- GeF4 (space group I-43m), at 2 GPa: HSE06+D3 theoretical min. direct gap 8.238 eV
- Ti3HfCu2 (space group P4/mmm), on the lattice of Sc3HfCu2: optPBE-vdW magnetization M 0.2 μB per atom
- Bi2STeCl2 (space group P3m1): HSE06+D3 (remark: without LO-TO splitting) highest phonon wavenumber at q = 0 (without LO–TO splitting) 253 1/cm
- Fr2WOCl5 (space group I4mm), +1% biaxial strain in the (001) plane: HSE12 theoretical energy band gap 0.0 eV
- NbSi2 (space group No. 63): HSE06 average volume per atom 15 Å³ per atom [measured: NbSi2 (P6222): volume = 14.60 Å³/atom (diffraction)]
- TaTi3Au2 (space group No. 38): r2SCAN+D3(BJ)-ATM+SOC average volume per atom 17 Å³ per atom
- La2S3 (space group No. 167): PET-OMAD-S (machine-learned potential) average volume per atom 29 Å³ per atom [measured: La2S3 (Pnma): volume = 25.78 Å³/atom (diffraction)]
- Hf3MoZr2C2N4 (space group Amm2): HSE06 theoretical energy band gap 0.0 eV
- InAsS (space group P21/m): PBEsol a-axis lattice constant 3.957 Å, b-axis length 3.845 Å, cell parameter along the c axis 8.420 Å, mass density 5.759 g/cc, avg. NN distance rNN 2.546 Å, β (conventional cell) 93.24 degrees
- BaSr2S3 (space group No. 71): PET-OMat-S (machine-learned potential) (remark: without LO-TO splitting) highest phonon wavenumber at q = 0 (without LO–TO splitting) 285 1/cm
- KCe2FeO6 (space group No. 148): HSE06 (remark: doubtful: the run may have ended in a false, metastable or unconverged electronic or spin state) maximum site-projected spin moment 1.051 Bohr magnetons
- Y2NiGe (space group Amm2): r2SCAN lowest zone-center optical phonon frequency (negative if imaginary) 111.9 1/cm
- BeCd2Te3 (space group No. 156), under biaxial strain of +1.2% in the (0001) plane: DD-r2SCANH+SOC theoretical min. direct gap 1.974 eV
- CuInAg (space group P21/m): MACE-MPA-0 (machine-learned potential) lowest zone-center optical phonon frequency (negative if imaginary) 56.48 1/cm
- CaLa2Ga3 (space group No. 123): PBEsol lowest zone-center optical phonon frequency (negative if imaginary) 59.26 1/cm
- ScAu2Ga4 (space group No. 166): HSE12s theoretical energy band gap 0.0 eV